Computed values

tetragonal Ru$_{3}$V$_{5}$ (space group P4/mmm, No. 123), (001) biaxial strain, ε = +0.75%
functional: r²SCAN+SOC
volume: 13 Å3/atom

MoMn2Al5 (space group I4/mmm), -4.5% uniaxial strain along [100]
functional: DFT (PBEsol)
volume: 14 Å3/atom

triclinic Sb$_{4}$O$_{2}$S$_{2}$TeSe (space group P$\bar{1}$, No. 2), P$\bar{1}$ configuration, 67% heteroatomic pairs
functional: MACE-MPA-0+D3(BJ) (machine-learned potential)
volume: 23 Å3/atom

tetragonal Hf$_{2}$LaNaO$_{6}$ (space group P4/mmm, No. 123)
functional: SevenNet-l3i5 (machine-learned potential)
volume: 14 Å3/atom

cubic Ga$_{4}$P$_{3}$N (space group Pm$\bar{3}$m, No. 221)
functional: DFT (r2SCAN)
volume: 15 Å3/atom

SrCaZnP2 (space group Cmc21), -3% biaxial strain in the (001) plane
functional: DFT (PBEsol)
volume: 22 Å3/atom

tetragonal ZnO (space group I4/m, No. 87)
functional: PET-OMAD-S (machine-learned potential)
volume: 14 Å3/atom
measured: ZnO (P63mc): volume = 11.90 Å³/atom (293 K, diffraction)

orthorhombic Al1 Ga1 In2 N4 (space group Imm2), +2% isotropic strain within the (001) plane
functional: DFT (r2SCAN)
volume: 14 Å3/atom

orthorhombic Pb$_{2}$SiO$_{4}$ (space group Pnma, No. 62)
functional: DFT (PBEsol)
volume: 15 Å3/atom
measured: Pb2SiO4 (C2): volume = 16.01 Å³/atom (diffraction)

monoclinic Zn$_{3}$Au$_{2}$Sc$_{2}$ (space group C2/m, No. 12)
functional: DFT (PBEsol)
volume: 17 Å3/atom

hexagonal GaNiU (space group P$\bar{6}$2m, No. 189)
functional: DFT (r2SCAN)
remark: doubtful
volume: 17 Å3/atom
measured: volume = 17.32 Å³/atom (diffraction)

tetragonal Al$_{3}$Rh$_{2}$Ru (space group P4/mmm, No. 123)
functional: DFT (PBEsol)
volume: 13 Å3/atom

W3MoO12 (space group Pmmm), -0.8% biaxial strain in the (010) plane
functional: DFT (PBEsol)
volume: 14 Å3/atom

RbCdInI4Br2 (space group C2), +1.5% biaxial strain in the (001) plane
functional: PET-MAD-S 1.6 (machine-learned potential)
volume: 43 Å3/atom

monoclinic C$_{2}$CuN$_{2}$Se$_{2}$ (space group C2/m, No. 12), P = 0.5 GPa
functional: HSE06+D3(BJ)
volume: 17 Å3/atom

rhombohedral Cd$_{3}$Sn$_{2}$S$_{3}$Se$_{2}$ (space group R3m, No. 160)
functional: hybrid DFT (HSE06)
volume: 30 Å3/atom